formula, symmetry, method, remark, result, lab value
Al3RhNb2, "P63/mmc, #194", PET-OMat-S (machine-learned potential), -, second-order elastic constant C44 103.0 GPa; highest Γ-point phonon frequency of the simulation cell 499.5 1/cm; Poisson's ratio (Hill) 0.241; longitudinal wave velocity of the polycrystalline aggregate 6.547 km/s; transverse sound velocity vt of the polycrystalline aggregate 3.824 km/s; elastic Debye temperature θD 504.4 K, -
Ca2CsO6I, "R3, #146", SevenNet-0 (machine-learned potential), -, second-order elastic constant C44 25.66 GPa; highest Γ-point phonon frequency of the simulation cell 662.5 1/cm; Poisson's ratio (Hill) 0.312; longitudinal wave velocity of the polycrystalline aggregate 4.901 km/s; transverse sound velocity vt of the polycrystalline aggregate 2.561 km/s; elastic Debye temperature θD 334.8 K, -
KFeS3, R-3m, PET-OMat-S (machine-learned potential), -, second-order elastic constant C44 4.52 GPa; highest Γ-point phonon frequency of the simulation cell 384.5 1/cm; Poisson's ratio (Hill) 0.387; longitudinal wave velocity of the polycrystalline aggregate 3.737 km/s; transverse sound velocity vt of the polycrystalline aggregate 1.607 km/s; elastic Debye temperature θD 191.3 K, -
B4PAs2Sb, "R3m, #160", PET-MAD-S 1.6 (machine-learned potential), -, second-order elastic constant C44 100.5 GPa; Poisson's ratio (Hill) 0.168; Vickers hardness HV from an empirical formula 16.99 GPa; longitudinal wave velocity of the polycrystalline aggregate 7.485 km/s; transverse sound velocity vt of the polycrystalline aggregate 4.726 km/s; elastic Debye temperature θD 638.6 K, -
Mn3Hf2Ge, "P63/mmc, #194", SevenNet-0 (machine-learned potential), doubtful: the cell is unstable against strain in DFT, second-order elastic constant C44 47.06 GPa; Poisson's ratio (Hill) 0.344; longitudinal wave velocity of the polycrystalline aggregate 4.339 km/s; transverse sound velocity vt of the polycrystalline aggregate 2.114 km/s; elastic Debye temperature θD 287.8 K, -
La3AuGa2, P4/mmm, PET-MAD-S 1.6 (machine-learned potential), -, second-order elastic constant C44 17.31 GPa; Poisson's ratio (Hill) 0.396; longitudinal wave velocity of the polycrystalline aggregate 3.005 km/s; transverse sound velocity vt of the polycrystalline aggregate 1.248 km/s; elastic Debye temperature θD 140.7 K, -
chalcopyrite TlAgS2, -, PBEsol, -, second-order elastic constant C44 21.54 GPa; Poisson's ratio (Hill) 0.384; longitudinal wave velocity of the polycrystalline aggregate 3.502 km/s; transverse sound velocity vt of the polycrystalline aggregate 1.518 km/s; elastic Debye temperature θD 174.8 K, -
Mg2Sc3Pd4, P-3m1, SevenNet-l3i5 (machine-learned potential), -, second-order elastic constant C44 13.85 GPa; Poisson's ratio (Hill) 0.414; longitudinal wave velocity of the polycrystalline aggregate 3.907 km/s; transverse sound velocity vt of the polycrystalline aggregate 1.497 km/s; elastic Debye temperature θD 192.6 K, -
9R-barium germanate, -, rigid-ion Morse (force field), -, second-order elastic constant C44 53.37 GPa; highest Γ-point phonon frequency of the simulation cell 882.2 1/cm; Poisson's ratio (Hill) 0.276; longitudinal wave velocity of the polycrystalline aggregate 5.870 km/s; transverse sound velocity vt of the polycrystalline aggregate 3.265 km/s; elastic Debye temperature θD 458.4 K, -
ZnHgSe2, "I-42d, #122", Stillinger-Weber (force field), -, second-order elastic constant C44 28.80 GPa; Poisson's ratio (Hill) 0.329; longitudinal wave velocity of the polycrystalline aggregate 3.571 km/s; transverse sound velocity vt of the polycrystalline aggregate 1.804 km/s; elastic Debye temperature θD 205.0 K, -
AgPd2Cr, "P4/mmm, #123", PET-OMat-S (machine-learned potential), -, second-order elastic constant C44 89.06 GPa; Poisson's ratio (Hill) 0.305; longitudinal wave velocity of the polycrystalline aggregate 4.495 km/s; transverse sound velocity vt of the polycrystalline aggregate 2.381 km/s; elastic Debye temperature θD 316.9 K, -
Tl2Zn3Se6, "R3, #146", r²SCAN, -, second-order elastic constant C44 15.52 GPa; highest Γ-point phonon frequency of the simulation cell 231.2 1/cm; Poisson's ratio (Hill) 0.291; longitudinal wave velocity of the polycrystalline aggregate 3.329 km/s; transverse sound velocity vt of the polycrystalline aggregate 1.808 km/s; elastic Debye temperature θD 202.4 K, -
Co2Ag2Cu, R3m, EAM (force field), -, second-order elastic constant C44 38.73 GPa; Poisson's ratio (Hill) 0.359; longitudinal wave velocity of the polycrystalline aggregate 4.609 km/s; transverse sound velocity vt of the polycrystalline aggregate 2.160 km/s; elastic Debye temperature θD 300.8 K, -
mercury selenide, "Cmc21, #36", MACE-MPA-0 (machine-learned potential), -, second-order elastic constant C44 11.20 GPa; Poisson's ratio (Hill) 0.357; longitudinal wave velocity of the polycrystalline aggregate 2.753 km/s; transverse sound velocity vt of the polycrystalline aggregate 1.298 km/s; elastic Debye temperature θD 138.3 K, "HgSe (F-43m): Poisson's ratio 0.361 (isotropic average of measured elastic constants), Debye temperature 151 K (from elastic constants, 10 MHz pulse-echo elastic constants)"
CuZr6Te2, "P-62m, #189", PET-OMat-S (machine-learned potential), -, second-order elastic constant C44 56.99 GPa; Poisson's ratio (Hill) 0.302; longitudinal wave velocity of the polycrystalline aggregate 4.839 km/s; transverse sound velocity vt of the polycrystalline aggregate 2.575 km/s; elastic Debye temperature θD 307.2 K, -
Fe4Pt4Ni5, I4/m, PET-OMat-S (machine-learned potential), -, second-order elastic constant C44 105.6 GPa; Poisson's ratio (Hill) 0.336; longitudinal wave velocity of the polycrystalline aggregate 4.702 km/s; transverse sound velocity vt of the polycrystalline aggregate 2.339 km/s; elastic Debye temperature θD 333.7 K, -
AlGa2NP2, "P3m1, #156", PET-OMAD-S (machine-learned potential), -, second-order elastic constant C44 42.01 GPa; Poisson's ratio (Hill) 0.293; Vickers hardness HV from an empirical formula 6.964 GPa, -
BiAu3Mg2, "P4/mmm, #123", PET-OMat-S (machine-learned potential), -, second-order elastic constant C44 32.32 GPa; Poisson's ratio (Hill) 0.386; longitudinal wave velocity of the polycrystalline aggregate 3.003 km/s; transverse sound velocity vt of the polycrystalline aggregate 1.295 km/s; elastic Debye temperature θD 159.9 K, -
AlCrTi4C2, "P-6m2, #187", MACE-MPA-0 (machine-learned potential), -, second-order elastic constant C44 55.18 GPa; Poisson's ratio (Hill) 0.294; longitudinal wave velocity of the polycrystalline aggregate 7.191 km/s; transverse sound velocity vt of the polycrystalline aggregate 3.884 km/s; elastic Debye temperature θD 539.6 K, -
AgPt2S3, "P-3m1, #164", PET-OMat-S+D3(BJ) (machine-learned potential), -, second-order elastic constant C44 22.99 GPa; highest Γ-point phonon frequency of the simulation cell 351.9 1/cm; Poisson's ratio (Hill) 0.342; longitudinal wave velocity of the polycrystalline aggregate 3.571 km/s; transverse sound velocity vt of the polycrystalline aggregate 1.748 km/s; elastic Debye temperature θD 223.5 K, -
FeCr3, "R-3m, #166", MACE-MPA-0 (machine-learned potential), -, second-order elastic constant C44 106.5 GPa; Poisson's ratio (Hill) 0.263; longitudinal wave velocity of the polycrystalline aggregate 6.699 km/s; transverse sound velocity vt of the polycrystalline aggregate 3.798 km/s; elastic Debye temperature θD 554.1 K, -
CuSr2Sb, "I4/mmm, #139", PBEsol, -, second-order elastic constant C44 20.86 GPa; Poisson's ratio (Hill) 0.244; longitudinal wave velocity of the polycrystalline aggregate 3.668 km/s; transverse sound velocity vt of the polycrystalline aggregate 2.135 km/s; elastic Debye temperature θD 229.8 K, -
Ta5Te4, I4/m, MACE-MPA-0 (machine-learned potential), -, second-order elastic constant C44 51.34 GPa; highest Γ-point phonon frequency of the simulation cell 162.4 1/cm; Poisson's ratio (Hill) 0.085; longitudinal wave velocity of the polycrystalline aggregate 2.172 km/s; transverse sound velocity vt of the polycrystalline aggregate 1.462 km/s; elastic Debye temperature θD 169.8 K, -
BaAg3In4, P4/mmm, PET-OMAD-S (machine-learned potential), -, second-order elastic constant C44 16.62 GPa; Poisson's ratio (Hill) 0.365, -
AlInAsSb, "P3m1, #156", r²SCAN, -, second-order elastic constant C44 23.73 GPa; Poisson's ratio (Hill) 0.276; longitudinal wave velocity of the polycrystalline aggregate 4.452 km/s; transverse sound velocity vt of the polycrystalline aggregate 2.477 km/s; elastic Debye temperature θD 267.5 K, -
V4InC2Sb, P-6m2, PET-OMAD-S (machine-learned potential), -, second-order elastic constant C44 70.05 GPa; Poisson's ratio (Hill) 0.290; longitudinal wave velocity of the polycrystalline aggregate 5.819 km/s; transverse sound velocity vt of the polycrystalline aggregate 3.163 km/s; elastic Debye temperature θD 445.8 K, -
AlNi4Hf2Mg, "P-3m1, #164", SevenNet-l3i5 (machine-learned potential), -, second-order elastic constant C44 42.58 GPa; Poisson's ratio (Hill) 0.373; longitudinal wave velocity of the polycrystalline aggregate 4.861 km/s; transverse sound velocity vt of the polycrystalline aggregate 2.186 km/s; elastic Debye temperature θD 297.3 K, -
Mo2TaTi, "P4mm, #99", PET-OMat-S (machine-learned potential), -, second-order elastic constant C44 52.35 GPa; Poisson's ratio (Hill) 0.362; longitudinal wave velocity of the polycrystalline aggregate 4.983 km/s; transverse sound velocity vt of the polycrystalline aggregate 2.319 km/s; elastic Debye temperature θD 305.4 K, -
TiWNiCu, P4mm, HSE06, doubtful, second-order elastic constant C44 111.3 GPa; Poisson's ratio (Hill) 0.324, -
Co4FeMn5, "P4/mmm, #123", PET-OMat-S (machine-learned potential), -, second-order elastic constant C44 119.0 GPa; Poisson's ratio (Hill) 0.259; longitudinal wave velocity of the polycrystalline aggregate 6.000 km/s; transverse sound velocity vt of the polycrystalline aggregate 3.421 km/s; elastic Debye temperature θD 502.4 K, -
Al2Zn2Sr, "I4/mmm, #139", PET-OMAD-S (machine-learned potential), -, second-order elastic constant C44 48.94 GPa; Poisson's ratio (Hill) 0.245; longitudinal wave velocity of the polycrystalline aggregate 4.841 km/s; transverse sound velocity vt of the polycrystalline aggregate 2.813 km/s; elastic Debye temperature θD 343.1 K, -
Al4InIr5, "P4/mmm, #123", PET-MAD-S 1.6 (machine-learned potential), -, second-order elastic constant C44 113.0 GPa; Poisson's ratio (Hill) 0.277; longitudinal wave velocity of the polycrystalline aggregate 4.905 km/s; transverse sound velocity vt of the polycrystalline aggregate 2.724 km/s; elastic Debye temperature θD 373.4 K, -